First-principles data

ordered Mg0.5Cd0.5S (space group P-4m2) / LDA / average volume per atom: 22.9 Å3/atom
ScInN2 (space group P-4m2), +2% biaxial strain in the (001) plane / GW (G0W0 from PBE) / computed min. direct gap: 2.737 eV
ZrWAl6 (space group P4/mmm) / PBEsol / K0: 128 GPa
ordered Mg0.5Zn0.5Se (space group R-3m) / PBE / computed min. direct gap: 0.620 eV
wurtzite GaN (space group P63mc), -0.8% biaxial strain in the (11-20) plane / HSE06@PBE / computed min. direct gap: 3.269 eV [experimental value: unstrained GaN (2H, P63mc): band gap 3.39 eV (direct)]
rock-salt titanium monocarbide / r2SCAN / average volume per atom: 10.2 Å3/atom [experimental value: volume 10.13 Å³/atom (diffraction)]
LiBeP (space group P4/nmm) / HSE06@PBE / computed electronic band gap: 1.85 eV
alpha-titanium (space group P63/mmc), -2.4% isotropic strain within the (0001) plane / PET-OMAD-S (machine-learned potential) (remark: without LO-TO splitting) / highest-frequency Γ mode without LO–TO splitting: 217 cm-1